DFT results

HSE06 gives Cs2NaFeCl6 double perovskite [Fm-3m] (+1.5% shear strain between [001] and [110]) a maximum site-projected spin moment of 4.197 Bohr magnetons, a strain-induced change in total energy of 0.236 meV per atom and a shear stress σ_s of 0.177 GPa. In the lab, unstrained Cs2NaFeCl6 (Fm-3m) shows an ordered moment of 3.4 μB (for Fe, 1.5 K, neutron powder diffraction).

r2SCAN predicts that S5 V2 [C2/c, #15] has a maximum site-projected spin moment of 1.818 Bohr magnetons.

HISS gives MgVO3 [Cmcm] (-2% uniaxial strain along [001]) a maximum site-projected spin moment of 0.781 Bohr magnetons, a strain-induced change in total energy of 3.994 meV per atom and an applied uniaxial stress (σ > 0 for tension) of -4.675 GPa.

HSE06 predicts that Hg1 Mn3 Te4 [P1, #1] (-1.5% uniaxial strain along [010]) has a maximum site-projected spin moment of 4.479 Bohr magnetons.

PBEsol predicts that Ga3 Gd1 O6 [R3, #146] (+2.4% uniaxial strain along [0001]) has a maximum site-projected spin moment of 6.832 Bohr magnetons, a strain-induced change in total energy of 3.669 meV per atom and an applied uniaxial stress (σ > 0 for tension) of 4.585 GPa.

r2SCAN predicts that F6 Hf1 Mn1 [Fm-3m, #225] has a maximum site-projected spin moment of 4.450 Bohr magnetons.

LC-ωPBE predicts that Ga1 I4 Mo1 O1 [C2, #5] has a maximum site-projected spin moment of 0.695 Bohr magnetons.

HSE06 predicts that B2 Co1 O4 [C2/c, #15] (remark: not the ground state) has a maximum site-projected spin moment of 2.710 Bohr magnetons.

HSE12s gives Fe1 Rb1 Se2 [C2/c, #15] (+0.8% biaxial strain in the (010) plane) a maximum site-projected spin moment of 3.887 Bohr magnetons. Measurements on unstrained Fe1 Rb1 Se2 (C2/c) find an ordered moment of 2.66 μB (powder, for Fe, neutron diffraction).

r2SCAN+SOC gives Cs2 F6 Mn1 V1 [Fm-3m, #225] a maximum site-projected spin moment of 4.615 Bohr magnetons and a magnitude of the largest atomic orbital magnetic moment of 0.028 Bohr magnetons.

HSE06 gives Cu1 Ge3 Ni1 O8 [Cm, #8] (-2.25% biaxial strain in the (100) plane) a maximum site-projected spin moment of 1.735 Bohr magnetons and a mean biaxial stress (tension positive) of -10.84 GPa.

LDA predicts that C1 Mn1 N2 [P-6m2, #187] has a maximum site-projected spin moment of 4.593 Bohr magnetons.